Simulation summary

Compound, Symmetry, Case, measured, Method, Theoretical band gap [eV]
SC16 gallium arsenide, -, at 4 GPa, "GaAs (sphalerite, F-43m) at ambient pressure: band gap 1.43 eV (at Γ)", hybrid DFT (HSE06), 0.2
In6 O12 W1, R-3, +4.5% biaxial strain parallel to (0001), -, hybrid DFT (HSE06), 3.4
Al6 Co1 Ir3, P3m1, -, -, DFT-PBEsol, 0.0
S5 Se3 Sn4, Cm, -, "SnS1.25Se0.75 (alloy, P-3m1): optical gap 1.71 eV (300 K, piezoreflectance)", PBE0@PBE, 2.2